1. MoNbO<sub>6</sub>Ti in P3m1: rVV10 crystallographic density D<sub>x</sub> 5.156 g/cm³, average nearest-neighbor distance 2.058 Å, a 2.918 Å, cell length c 14.54 Å, mean bond length between the O site and its 3 nearest neighbours 2.059 Å
2. Pt12Ni2Ru in I4/m: PBEsol crystallographic density D<sub>x</sub> 19.73 g/cm³, average nearest-neighbor distance 2.704 Å, a 6.103 Å, cell length c 11.57 Å, mean bond length between the Ru site and its 12 nearest neighbours 2.725 Å
3. O<sub>3</sub>PbZn in R32, ordering with R32 symmetry, 57% of pairs unlike: HSE06 crystallographic density D<sub>x</sub> 8.684 g/cm³, average nearest-neighbor distance 2.058 Å, a 5.414 Å, cell length c 28.98 Å
4. Au<sub>4</sub>NiPt<sub>5</sub> in P4/mmm: PBEsol crystallographic density D<sub>x</sub> 19.74 g/cm³, average nearest-neighbor distance 2.717 Å, a 2.779 Å, cell length c 19.84 Å, mean bond length between the Au site and its 12 nearest neighbours 2.827 Å
5. AlNaNi<sub>2</sub>Se<sub>4</sub> in I-42m: PBEsol crystallographic density D<sub>x</sub> 4.893 g/cm³, average nearest-neighbor distance 2.398 Å, a 6.212 Å, cell length c 8.499 Å, mean bond length between the Ni site and its 4 nearest neighbours 2.333 Å
6. Nb2MoReTe8 in P3m1: r2SCAN+rVV10 crystallographic density D<sub>x</sub> 7.712 g/cm³, average nearest-neighbor distance 2.755 Å, a 3.646 Å, cell length c 27.84 Å, mean bond length between the Te site and its 3 nearest neighbours 2.756 Å
7. Cu<sub>6</sub>PbS<sub>8</sub>W in F-43m: r²SCAN crystallographic density D<sub>x</sub> 5.287 g/cm³, average nearest-neighbor distance 2.293 Å, a 10.89 Å, mean bond length between the S site and its 4 nearest neighbours 2.335 Å
8. GaP in Pa-3: r²SCAN crystallographic density D<sub>x</sub> 4.478 g/cm³, average nearest-neighbor distance 2.315 Å, a 6.685 Å, mean bond length between the P site and its 4 nearest neighbours 2.388 Å [measured: GaP (F-43m): density 4.14 g/cm³]
9. In<sub>2</sub>TaZn in P4/mmm: r²SCAN crystallographic density D<sub>x</sub> 10.55 g/cm³, average nearest-neighbor distance 2.979 Å, a 4.221 Å, cell length c 4.205 Å, mean bond length between the In site and its 12 nearest neighbours 2.981 Å
10. Ge<sub>2</sub>In<sub>4</sub>La<sub>2</sub>Rh in I4/mmm: r²SCAN crystallographic density D<sub>x</sub> 7.460 g/cm³, average nearest-neighbor distance 2.892 Å, a 4.527 Å, cell length c 21.41 Å, mean bond length between the In site and its 11 nearest neighbours 3.102 Å
11. Sr3Au2Sn3Pb in P1, P1 order with 50% unlike pairs: PBEsol crystallographic density D<sub>x</sub> 7.957 g/cm³, average nearest-neighbor distance 2.933 Å, a 6.261 Å, cell length b 9.317 Å, cell length c 9.939 Å
12. BOPV in P4/nmm: r²SCAN crystallographic density D<sub>x</sub> 3.608 g/cm³, average nearest-neighbor distance 2.025 Å, a 3.485 Å, cell length c 8.239 Å, mean bond length between the P site and its 4 nearest neighbours 2.071 Å
13. Ca<sub>2</sub>GeTe<sub>4</sub> in P2<sub>1</sub>/m: r²SCAN crystallographic density D<sub>x</sub> 4.783 g/cm³, average nearest-neighbor distance 2.760 Å, a 7.370 Å, cell length b 7.670 Å, cell length c 8.505 Å, lattice angle β of the conventional cell 106.7 °
14. Fe<sub>3</sub>HfP<sub>2</sub>Ti in R3m: HSE06 crystallographic density D<sub>x</sub> 8.775 g/cm³, average nearest-neighbor distance 2.372 Å, a 3.915 Å, cell length c 19.49 Å, mean first-shell distance at the P site 2.516 Å
15. Ba<sub>2</sub>Ga<sub>4</sub>Hg<sub>3</sub>Pd in P-4m2: r²SCAN crystallographic density D<sub>x</sub> 8.630 g/cm³, average nearest-neighbor distance 2.879 Å, a 4.737 Å, cell length c 10.82 Å, mean first-shell distance at the Hg site 2.744 Å
16. Hf2CS MAX phase in P63/mmc: r²SCAN crystallographic density D<sub>x</sub> 11.27 g/cm³, average nearest-neighbor distance 2.377 Å, a 3.374 Å, cell length c 11.99 Å, mean bond length between the S site and its 6 nearest neighbours 2.656 Å [measured: a = 3.369, c = 12.017 Å (powder XRD)]